MoLaN3 (P4mm, #99); r²SCAN+D4; atomic volume: 13.5 Å³/atom
Ag2BaGeSe4 (I222, #23); r2SCAN meta-GGA; atomic volume: 27.1 Å³/atom; vs experimental value: volume 26.44 Å³/atom (diffraction)
V2F5 (C2/c, #15); r²SCAN+rVV10; atomic volume: 11.8 Å³/atom
CrTlCl3 (C2/c, #15); r2SCAN meta-GGA; magnetic moment per atom: 0.00 μ_B/atom
VNa5O4F2 (P21/c, #14); r2SCAN meta-GGA; magnetic moment per atom: 0.00 μ_B/atom
LaRb3F6 (P21/c, #14); r2SCAN meta-GGA; magnetic moment per atom: 0.00 μ_B/atom
lead(IV) oxide (P-3m1, #164); TASK; calculated difference between the minimum direct gap and the fundamental gap with the TASK functional: 0.10 eV
Tc3CrLaSr3O12 (P1, #1); r²SCAN+U; atomic volume: 12.2 Å³/atom
Rh2MnY (Fm-3m, #225); r2SCAN meta-GGA; mass density: 8.58 g cm⁻³; cohesive energy of the solid: 5.18 eV per atom; density of states at the Fermi energy: 0.45 per eV per atom
Tl2GeMoF6 (Fm-3m, #225); r²SCAN+U; mass density: 6.05 g cm⁻³; energy above the lowest-energy combination of other phases: 425 meV/atom
cubic lead(II) fluoride; HSE06 hybrid DFT; calculated E_gap: 5.71 eV; vs experimental value: band gap 5.84 eV (298 K, reflectance)
Be2FeZr (R-3m, #166), nonmagnetic calculation; r2SCAN meta-GGA; atomic volume: 12.0 Å³/atom